Simulation summary

| crystal | space group | system | method | remark | result | experimental value |
|---|---|---|---|---|---|---|
| rhombohedral BaTiO3 | R3m, #160 | +1% uniaxial strain along [0001] | rigid-ion Morse (force field) | doubtful | strain energy 1.224 meV per atom; uniaxial stress (+ tensile, − compressive) 3.047 GPa | - |
| L12-ordered Fe3Pt | - | - | GGA-PBEsol | - | magnetic moment per atom 2.02 μB/atom | saturation moment per atom 2.15 μB |
| Ba2CaWO6 | I4/m, #87 | -1.5% biaxial strain in the (110) plane | r²SCAN | - | cell length c 8.337 Å; density 6.759 g/cm3; average distance from each atom to its closest neighbor 2.130 Å; shortest center-to-vertex distance in the Ca coordination polyhedron 2.248 Å; longest Ca–neighbour distance in the first coordination sphere 2.323 Å; lattice strain perpendicular to the (110) planes 0.938 % | unstrained Ba2CaWO6 (I4/m): a = 5.93, c = 8.397 Å (diffraction) |
| SrSnO3 | Pm-3m | on the lattice of SrRuO3 | GGA-PBEsol | - | average distance from each atom to its closest neighbor 2.116 Å; avg. NN distance at the Sn site (6 neighbors) 1.954 Å | - |
| Th2In | I4/mcm, #140 | - | optB88-vdW | - | cell volume per atom 30.7 Å3/atom | - |
| Na3LiCl3I | R3m, #160 | +1% biaxial strain in the (0001) plane | GGA-PBEsol | - | lattice strain perpendicular to the (0001) planes -0.815 % | - |
| BeCd3Se2Te2 | P3m1 | - | SevenNet-0 (machine-learned potential) | - | formation enthalpy -0.44 eV per atom | - |
| Ge2BiSbTe5 | P1, #1 | P1 order with 56% unlike pairs | GGA-PBE | doubtful: it includes the strain energy of another functional's geometry | total energy with respect to the Cm-ordered phase -1.851 meV per atom | - |
| ordered Ge0.5Si2.5N4 | I-4, #82 | +4.5% biaxial strain in the (100) plane | r²SCAN | - | lowest optical phonon frequency at Γ (imaginary shown as negative) 225.6 cm-1; mean clamped-ion dielectric constant 4.699; n_avg (long-wavelength limit, mean over directions) 2.168 | - |
| 1T-RhTe2 | - | +2.4% biaxial strain in the (0001) plane, other dimensions held | GGA-PBEsol | without LO-TO splitting | highest Γ-point phonon frequency 187 cm-1 | - |
| NbMoCo6 | P-6m2 | - | GGA-PBEsol | - | N(E) within ~0.2 eV of E_F 0.999 states/eV per atom | - |
| Ti2PtS4Se2 | P-3m1 | - | r2SCAN+rVV10 | doubtful: it includes the strain energy of another functional's geometry | formation enthalpy -1.13 eV per atom | - |